Simulation summary

Q: What does r2SCAN + SOC give for Cs2NaTlCl4 (P2/m)?
A: The energy separation of the spin-split valence bands is 0.00 meV, the linear-in-k valence-band spin-splitting parameter is 0.00 eV Å, the spin splitting ΔCB is 0.00 meV and the spin-splitting strength α in the conduction band is 0.00 eV Å.

Q: What does r2SCAN+rVV10 give for PaBr3Cl (Cmcm)?
A: The volume per atom is 34 A^3/atom.

Q: What does r2SCAN+U give for Tl3CuCd2F9 (C2/m)?
A: The 6s orbital population per Tl atom (occupied states) is 1.9, the band center ε_6s − E_VBM of occupied Tl states is -2.34 eV, the 6p orbital population per Tl atom (occupied states) is 0.5, the band center ε_6p − E_VBM of occupied Tl states is -3.15 eV, the 3d orbital population per Cu atom (occupied states) is 9.1 and the band center ε_3d − E_VBM of occupied Cu states is -3.18 eV.

Task: estimate the r2SCAN+rVV10 result for RbMnSb (P4/nmm).
Answer: highest spin moment in any atom-centred sphere 4.28 Bohr magnetons
Experiment gives it an ordered moment of 4.22 μB (for Mn, at 9.9 K, by neutron diffraction).

Task: estimate the HSE result for BiAlGeO5 (C2/c).
Answer: theoretical Eg^dir 3.73 eV, theoretical electronic band gap Eg with SOC included 3.31 eV and theoretical minimum vertical band gap in the presence of SOC 3.33 eV

Task: estimate the r²SCAN result for SrMgPt2Zn (I-4m2).
Answer: ε′(633 nm) 5.0 and imaginary part of the dielectric constant at a wavelength of 633 nm 15

Q: What does r2SCAN+rVV10 give for CsBa2Br5 (P2_1/c)?
A: The elastic stiffness C46 is 0.3 GPa.

Q: What does r²SCAN give for FeCoP4 (P2/m)?
A: The average QTAIM atomic volume of Fe is 9.4 Å3, the average QTAIM atomic volume of Co is 9.8 Å3 and the average QTAIM atomic volume of P is 14.4 Å3.